Simulation summary

[r2SCAN with independent particles and HSE06's gap, at 589 nm] Sr₂AlO₃F (space group P4/nmm, no. 129), gap: HSE06, wavelength: 589, thickness: 500: sub-direct-gap refractive index n(589 nm) = 1.75, optical birefringence at λ = 589 nm (provided ħω is below the direct bandgap) = 0.019
[PBEsol] half-Heusler YNiBi, (100) surface, spin-restricted (remark: may be polar): surface energy = 1.30 J/m2
[the RPA on the volume (on r2SCAN's orbitals)] LiNbO2 (space group P63/mmc): V0 (RPA) = 9.50 Å³/atom; vs experiment: volume = 9.66 Å³/atom (diffraction)
[HSE06] wurtzite-stannite Cu₂CdSiSe₄: average volume per atom = 22.8 Å³/atom
[OFR2] CrFe₃ (space group Pm-3m, no. 221): average volume per atom = 10.8 Å³/atom
[r2SCAN] MgNiSnO₄ (space group P4₁22, no. 91): magnetization M = 0.00 μB per atom
[r2SCAN+rVV10] CuZnTe₂ (space group I-42d, no. 122), (100) surface: surface energy = 0.53 J/m2
[r2SCAN] NaGaP (space group C2/m): E_f = -0.50 eV atom⁻¹
[the RPA on formation and cohesion (on r2SCAN's orbitals)] argutite (GeO₂): E_coh (RPA) = 4.81 eV atom⁻¹, RPA energy of formation ΔEf = -1.88 eV atom⁻¹; vs experiment: cohesive energy = 340.9 kcal/mol (rutile), formation enthalpy = -580.1 kJ/mol, or -2.004 eV/atom (298.15 K)
[r2SCAN] hexagonal MnNiGa (space group P63/mmc): maximum magnetic moment on an individual atom = 3.75 Bohr magnetons, spontaneous magnetization = 1.20 T, magnitude of the spin polarization at the Fermi level = 3 %, FM stabilisation energy against the most favourable competing order = 76 meV per magnetic atom
[PBEsol+DMFT at 600 K] ScTi3N4 (space group Cmmm): minimum of the magnetic-ion character at the VBM and at the CBM (DMFT, 0 if gapless or if the gap is set by a wide band) = 0.00 %
[r2SCAN+rVV10] Cd₂Ge₂Sb₃P (space group C2, no. 5), (100) surface: surface energy = 0.64 J/m2
[r2SCAN] C (space group Fd-3m, no. 227): magnetization M = 0.00 μB per atom
[PBEsol+DMFT at 600 K with a fixed double counting] CaNi₄B (space group P6/mmm, no. 191): minimum of the magnetic-ion character at the VBM and at the CBM (DMFT, 0 if gapless or if the gap is set by a wide band) = 0.00 %
[r2SCAN] Mn2As (space group P4/nmm): mass density = 6.52 g/cm^3, energy relative to competing phases = -3 meV per atom, cohesive energy (E_coh) = 3.47 eV atom⁻¹, Fermi-level density of states = 0.42 per eV per atom
[r2SCAN+DMFT at 600 K with a fixed double counting] Fe₅Ga₃ (space group Cmmm, no. 65): minimum of the magnetic-ion character at the VBM and at the CBM (DMFT, 0 if gapless or if the gap is set by a wide band) = 0.00 %, average long-lived magnetic moment of the Fe atoms from DMFT = 1.79 Bohr magnetons
[r2SCAN+U] orthorhombic LaFeO₃ (space group Pnma, no. 62), (001) surface: surface energy = 1.26 J/m2
[r2SCAN] MnAl4 (space group I4/m): mass density = 3.65 g/cm^3, energy relative to competing phases = 36 meV per atom, cohesive energy (E_coh) = 3.67 eV atom⁻¹, Fermi-level density of states = 0.44 per eV per atom; vs experiment: MnAl4 (phase not stated): density = 3.624 g/cm³ (X-ray)
[r2SCAN] Rb₂LiTlF₆ (space group Fm-3m, no. 225): shear modulus G = 21 GPa, elastic modulus = 55 GPa
[r2SCAN+U] Ca₅Co₃Si₄O₁₆ (space group P-1, no. 2) (remark: the magnetic order is undecided): magnetization M = 0.32 μB per atom
[r2SCAN+U] Ti₂VO₄ (space group C222₁, no. 20): shear modulus G = 52 GPa, elastic modulus = 141 GPa
[r2SCAN+U] Cr₆O₁₁ (space group P-1, no. 2): E_f = -2.15 eV atom⁻¹
[r2SCAN] Ti₂Zn₂In (space group Cmmm, no. 65) (remark: the magnetic order is undecided): maximum magnetic moment on an individual atom = 0.47 Bohr magnetons, spontaneous magnetization = 0.00 T, magnitude of the spin polarization at the Fermi level = 0.00 %, FM stabilisation energy against the most favourable competing order = -2 meV per magnetic atom
[r2SCAN] KLaTe2 (space group R-3m): average volume per atom = 39.3 Å³/atom; vs experiment: volume = 38.36 Å³/atom (diffraction)
[r2SCAN] MAB phase Mn₂AlB₂: magnetization M = 0.00 μB per atom
[r2SCAN] Ti₄SnSb (space group P-6m2, no. 187): E_f = -0.40 eV atom⁻¹
[r2SCAN] Sr₂Ag₃Ga₅ (space group Ibam, no. 72): bulk modulus B0 = 62 GPa
[r2SCAN] Ti₂ZnAl (space group P4/mmm, no. 123) (remark: the magnetic order is undecided): maximum magnetic moment on an individual atom = 0.79 Bohr magnetons, spontaneous magnetization = 0.36 T, magnitude of the spin polarization at the Fermi level = 29 %, FM stabilisation energy against the most favourable competing order = 1 meV per magnetic atom
[r2SCAN] GdCoRuGe₂ (space group I-4m2, no. 119) (remark: the magnetic order is undecided): magnetization M = 1.45 μB per atom
[r2SCAN+U] Magnéli phase V₇O₁₃: E_f = -2.48 eV atom⁻¹; vs experiment: formation enthalpy = -4811.5 kJ/mol (298 K)
[r2SCAN+rVV10] Zn2InPN4 (space group Pmn21): mass density = 6.05 g/cm^3, energy relative to competing phases = -25 meV per atom, cohesive energy (E_coh) = 4.11 eV atom⁻¹
[r2SCAN+U] BaMnF₅ (space group P2₁2₁2₁, no. 19) (remark: the magnetic order is undecided): magnetization M = 0.57 μB per atom